{"formula": "CdZn₄Se₄Te", "sg": "No. 160", "case": "-0.8% isotropic strain within the (112̄0) plane", "xc": "r2SCAN", "strain component in the direction normal to (112̄0) [%]": 0.644}
{"formula": "intermetallic CaY₃", "sg": "No. 187", "xc": "SCAN", "density of states within about 0.2 eV of the Fermi energy [states/eV per atom]": 1.726, "mean Fermi velocity ⟨vF⟩ [10⁵ m/s]": 1.353}
{"formula": "MgB₂Se₄", "sg": "No. 87", "xc": "r2SCAN", "relative permittivity εr (electronic contribution, averaged over directions)": 5.904, "long-wavelength index of refraction (isotropic average)": 2.430}
{"formula": "NaYO2", "sg": "P63/mmc", "case": "-2% uniaxial strain along [11-20]", "xc": "r2SCAN", "E_strain [meV per atom]": 3.753, "tension-positive uniaxial stress [GPa]": -4.330}
{"formula": "SrCdAsI", "sg": "No. 166", "xc": "HSE06+D3(BJ)", "mean atomic volume [Å³/atom]": 31}
{"formula": "intermetallic LuRuSn", "sg": "No. 129", "xc": "LAK", "E_f [eV per atom]": -0.5}
{"formula": "magnesium tin selenide (MgSnSe₂)", "sg": "No. 166", "xc": "PET-OMAD-S (machine-learned potential)", "E_f [eV per atom]": -0.8}
{"formula": "intermetallic CaPdAuZn", "sg": "No. 160", "xc": "r2SCAN+SOC", "density of states within about 0.2 eV of the Fermi energy [states/eV per atom]": 0.349, "mean Fermi velocity ⟨vF⟩ [10⁵ m/s]": 8.068}
{"formula": "Mg₂ScWSO₅", "sg": "No. 1", "xc": "r2SCAN", "mean nearest-neighbour (NN) distance of sulfur for a coordination number of 4 [angstrom]": 2.485}
{"formula": "indium gallium bismuth sulfide (InGaBi₂S₂)", "sg": "No. 8", "xc": "HSE06+D3(BJ)", "mean atomic volume [Å³/atom]": 26}
{"formula": "Ga₆P₃As₂Sb", "sg": "No. 156", "xc": "PBEsol", "incompressibility [GPa]": 71}
{"formula": "Ba2WO5", "sg": "Pnma", "xc": "HSE06", "calculated min. direct gap [eV]": 4.326, "lab value": "band gap = 3.9 eV (powder, UV-vis diffuse reflectance)"}